Simulation summary

HSEsol run on Al2 Sc3 Zn1 in P4/mmm, biaxial ε∥ = +1.5%, (110) plane (remark: without LO-TO splitting) finished: ω_max(Γ) = 284 cm^-1
LDA (VWN) run on Sb2 Sc1 Ti2 Zr1 in I4mm finished: computed electronic band gap = 0.00 eV
r2SCAN run on Mg1 Ni1 in R-3m finished: cell length a = 4.963 Å, c-axis length = 12.06 Å, calculated density = 4.819 g/cm^3, mean nearest-neighbour distance = 2.602 Å
PBEsol run on Cd1 Li1 P1 in R-3m (remark: doubtful) finished: average ε∞ = 10.52, static refractive index n(0) averaged over directions = 3.244
PET-OMat-S (machine-learned potential) run on B2 Fe1 in P6/mmm finished: volume per atom = 7.3 Å^3/atom [lab value: volume = 8.12 Å³/atom (diffraction)]
TM run on Ba3 In1 N1 in Pm-3m finished: volume per atom = 33.8 Å^3/atom
PET-OMat-S (machine-learned potential) run on Nb2N in R-3m (remark: without LO-TO splitting) finished: ω_max(Γ) = 548 cm^-1
r2SCAN+D3(BJ)-ATM run on As1 La1 S1 Sr1 in R3m finished: effective mass of electrons = 0.36 mₑ
rVV10 run on Se2 Te1 in C2 (remark: doubtful: it relaxed to a cell whose proportions differ from the given one's by over 8%) finished: computed minimum direct band gap = 0.371 eV
r2SCAN run on Cu2Ga2SSe3 in C2 (remark: doubtful) finished: static k value = 11.3
PBEsol run on BaPdHgIn in R3m finished: volume per atom = 27.8 Å^3/atom
evGW@r2SCAN run on Na1 S1 in P-1, with the lattice vectors of NaSe finished: computed minimum direct band gap = 4.742 eV